formula; space group; system; observed; theory; remark; result
Sr₂ZrRuO₆; I4/m; -3% isotropic strain within the (001) plane; -; r2SCAN+rVV10; -; net magnetization 0.20 μ_B/atom
HfVMn; Imma; -; -; PBE+SOC; -; N(E) within ~0.2 eV of E_F 0.722 states/eV per atom
cubic CaAuBi; -; -; -; PBEsol; -; calculated band-gap energy 0.00 eV
Cd₄SSeTe₂; Pm; -; -; rev-vdW-DF2; -; volume per atom 25.1 Å^3/atom
BaNiSnTe₄; I-4; +0.75% isotropic strain within the (001) plane; -; PET-MAD-S 1.6 (machine-learned potential); -; volume per atom 31.7 Å^3/atom
ordered Ge₀.₂₅Si₀.₇₅; P3m1; P = 0.5 GPa; Ge0.25Si0.75 (diamond-type random alloy, Fd-3m): highest zone-centre phonon 502 cm⁻¹ (film, 300 K, Raman scattering); revPBE; without LO-TO splitting; ω_max(Γ) 479 1/cm
ferruccite (NaBF₄); -; +2.4% [010]/[001] shear strain; -; PBEsol; -; "strain-induced change in total energy 0.296 meV per atom; tangential stress 0.326 GPa"
NaInW₂O₈; I-4; -; -; PBE; -; ΔE_f -1.97 eV atom⁻¹
SiSn; P-3m1; -; -; PBE; -; lowest zone-centre optic mode frequency (negative when imaginary) 51.37 1/cm
MgHgNF; P3m1; -; -; PBE; -; "Voigt–Reuss–Hill shear modulus 21.89 GPa; Hill Young's modulus E_H 59.21 GPa; stiffness matrix element C11 88.14 GPa; stiffness matrix element C12 57.96 GPa; stiffness matrix element C13 44.65 GPa; stiffness matrix element C33 136.4 GPa"
MoTiSe₃Te; P2₁/m; -; -; rev-vdW-DF2; -; volume per atom 22.3 Å^3/atom
BaCaZr₂O₆; Pm; -; -; revTPSS; doubtful: it includes the strain energy of another functional's geometry; ΔE_f -3.25 eV atom⁻¹
InGaPAs; P-4m2; -1.2% isotropic strain within the (110) plane; -; PBE; -; volume per atom 24.7 Å^3/atom
Ba₃SnS₅; I4/mcm; +1% isotropic strain within the (001) plane; -; PBE+D3(BJ); -; calculated band-gap energy 1.51 eV
Rb₆GaAlO₆; Cm; -; -; LDA; doubtful: it includes the strain energy of another functional's geometry; ΔE_f -1.99 eV atom⁻¹
CrVO₄; Cmmm; initial structure: P2/m; -; rSCAN; doubtful: it includes the strain energy of another functional's geometry; ΔE_f -2.44 eV atom⁻¹